{"formula": "HgCdSTe", "sg": "R3m", "xc": "MACE-MPA-0 (machine-learned potential)", "elastic modulus C44 [GPa]": 11.74, "Voigt-Reuss-Hill Poisson ratio ν_VRH": 0.347, "longitudinal sound velocity vl (polycrystalline) [km/s]": 3.022, "polycrystalline transverse sound velocity [km/s]": 1.463, "ΘD (elastic) [K]": 154.8}
{"formula": "HgCl", "sg": "I4/mmm", "case": "-1% biaxial strain in the (100) plane", "xc": "r2SCAN+D3(BJ)", "strain energy [meV per atom]": 0.605, "direction-averaged in-plane stress σip (positive for tension) [GPa]": -0.347}
{"formula": "alpha-quartz silicon(IV) oxide", "case": "uniaxial [0001] strain of +2%", "xc": "rigid-ion Morse (force field)", "strain energy [meV per atom]": 1.573, "uniaxial stress σ (positive in tension) [GPa]": 1.955}
{"formula": "TiHf₂Si₆", "sg": "C222", "xc": "PBE", "density of electronic states g(E) within roughly 0.2 eV on either side of the Fermi level [states/eV per atom]": 0.380}
{"formula": "PdPtSi₂", "sg": "P2₁/m", "xc": "MACE-MPA-0 (machine-learned potential)", "K0 [GPa]": 164}
{"formula": "Ga₃AsSb₂", "sg": "I4̄m2", "case": "-1.5% (001) biaxial strain", "xc": "PBEsol", "direction-averaged in-plane stress σip (positive for tension) [GPa]": -1.455}
{"formula": "Eu3Ti2O7", "sg": "I4/mmm", "xc": "PBE+U", "volume per atom [Å^3/atom]": 13}
{"formula": "ordered Ge₀.₅Si₀.₅O₂", "sg": "Cc", "case": "-2.4% (001) biaxial strain", "xc": "PBE", "longest center-to-vertex distance in the Si coordination polyhedron [Å]": 1.639, "strain perpendicular to the (001) plane [%]": 0.690}
{"formula": "cubic spinel trigermanium tetranitride", "xc": "PBE", "Voigt-Reuss-Hill Poisson ratio ν_VRH": 0.201, "empirical Vickers hardness estimate [GPa]": 23.87, "longitudinal sound velocity vl (polycrystalline) [km/s]": 8.165, "polycrystalline transverse sound velocity [km/s]": 4.995, "ΘD (elastic) [K]": 755.7, "measured": "Vickers hardness = 28 GPa (load 1 N)"}
{"formula": "Hf₆NbC₄N₃", "sg": "R3m", "xc": "vdW-DF-cx", "remark": "doubtful: it includes the strain energy of another functional's geometry", "formation enthalpy [eV/atom]": -1.5}
{"formula": "Na₂La₂O₃Se", "sg": "Imm2", "xc": "PBE", "formation enthalpy [eV/atom]": -2.4}
{"formula": "L10 NiFe", "sg": "P4/mmm", "case": "at p = 9 GPa", "xc": "EAM (force field)", "lowest zone-center optical phonon frequency (negative if imaginary) [cm⁻¹]": 222.9}
{"formula": "Cu₃Zn₂", "sg": "R3̄m", "case": "biaxially strained by +4.5% in the (0001) plane, cell otherwise fixed", "xc": "PBE", "average nearest-neighbour interatomic distance [Å]": 2.621, "shortest center-to-vertex distance in the Cu coordination polyhedron [Å]": 2.593, "longest center-to-vertex distance in the Cu coordination polyhedron [Å]": 2.761}
{"formula": "W₂MoSi₆", "sg": "C222", "xc": "PBEsol", "longest center-to-vertex distance in the Si coordination polyhedron [Å]": 2.671}
{"formula": "Au₄InBi", "sg": "R3", "case": "uniaxial [0001] strain of -3%", "xc": "LDA", "remark": "doubtful", "strain energy [meV per atom]": 4.894}
{"formula": "MgAl2SiO6", "sg": "P-3m1", "case": "-1.5% biaxial strain in the (0001) plane", "xc": "PBE+D3(BJ)", "volume per atom [Å^3/atom]": 10}